Simulation summary

| Compound | Space group | System | Functional | Remark | Result | expt. |
|---|---|---|---|---|---|---|
| hexagonal Mg2ZnAl | P6_3/mmc | - | PET-OMat-S (machine-learned potential) | - | volume 19 Å³ per atom | - |
| monoclinic Ge6SiC | Pm | - | optB86b-vdW | doubtful: it includes the strain energy of another functional's geometry | energy of formation 0.3 eV per atom | - |
| SrPbHf2O6 | Imm2 | - | DFT (PBEsol) | without LO-TO splitting | top optical phonon 797 cm⁻¹ | - |
| rhombohedral InGa3AlP5 | R3m | - | DFT (r2SCAN) | doubtful | mean electron mass 0.32 electron masses | - |
| orthorhombic In2Al2AsSb3 | Pmm2 | - | hybrid DFT (HSE06) | - | volume 30 Å³ per atom | - |
| trigonal Mg2Pd3Sn | P-3m1 | - | HSE12 | - | density of states within about 0.2 eV of the Fermi level 0.285 states/eV per atom | - |
| tetragonal Sr4SnTe5 | I4/mmm | - | MACE-MPA-0 (machine-learned potential) | - | volume 37 Å³ per atom | - |
| triclinic AgZnInTe2Se | P1 | - | hybrid DFT (HSE06) | - | calculated band gap 1.0 eV | - |
| Ba2Sb2O7 | Imma | on the lattice of Sr2Sb2O7 | GW (G₀W₀@r2SCAN) | - | calculated smallest direct gap 4.260 eV | - |
| HgZn4Se2Te3 | R3m | -1.2% uniaxial strain along [11-20] | DFT (r2SCAN) | without LO-TO splitting | top optical phonon 219 cm⁻¹ | - |
| trigonal CdSnTeO6 | P312 | - | BEEF-vdW | - | bulk modulus 100 GPa | - |
| trigonal Mg2Hg2SSe3 | P3m1 | -3% biaxial strain in the (10-10) plane | HISS | - | lowest optical phonon at the zone centre (negative if imaginary) 20.13 cm⁻¹ | - |
| Ag4CuNCl2 | Immm | - | DFT (r2SCAN) | - | energy of formation 0.0 eV per atom | - |
| LuMnNO | P4/mmm | - | r2SCAN+SOC | not the ground state | density of states within about 0.2 eV of the Fermi level 0.107 states/eV per atom; largest spin moment on one atom 4.430 μB; largest orbital moment on one atom, in size 0.002 μB | - |
| monoclinic WP4 | C2/m | - | DFT (r2SCAN) | - | density 6.228 g/cm³; mean distance to the nearest neighbour 2.244 Å; lattice constant a 10.04 Å; lattice constant b 3.336 Å; lattice constant c 5.170 Å; β of the conventional cell 108.6 ° | - |
| monoclinic Cd3ZnSe3Te | Cm | - | DFT (r2SCAN) | - | volume 29 Å³ per atom | - |
| rhombohedral TiNbMoP3 | R3 | - | PET-MAD-S 1.6 (machine-learned potential) | without LO-TO splitting | top optical phonon 371 cm⁻¹ | - |
| orthorhombic Sr3Ga2SnPb | Imm2 | on the lattice of Sr3Ga2SnGe | DFT (PBEsol) | without LO-TO splitting | top optical phonon 271 cm⁻¹ | - |
| orthorhombic CaGe | Cmcm | - | DFT (LDA) | - | lowest optical phonon at the zone centre (negative if imaginary) 92.16 cm⁻¹ | - |
| BeAg2TiS4 | I-42m | - | DFT (PBEsol) | - | elastic constant C13 67.14 GPa; elastic constant C33 93.41 GPa; elastic constant C44 12.38 GPa; Poisson's ratio (Hill average) 0.412; longitudinal speed of sound in a polycrystal 4.741 km/s; transverse speed of sound in a polycrystal 1.830 km/s | - |
| half-Heusler HfPdSn | F-43m | - | MACE-MPA-0+D3(BJ) (machine-learned potential) | - | volume 21 Å³ per atom | volume 20.83 Å³/atom (diffraction) |
| Zr3SiC | Pm-3m | - | OFR2 | - | density of states within about 0.2 eV of the Fermi level 0.787 states/eV per atom | - |
| tetragonal TiNbO4 | I-4m2 | -2% uniaxial strain along [001] | SevenNet-0 (machine-learned potential) | without LO-TO splitting | top optical phonon 457 cm⁻¹ | - |
| rhombohedral B7N6As | R3m | - | hybrid DFT (HSE06) | - | energy of formation -0.8 eV per atom | - |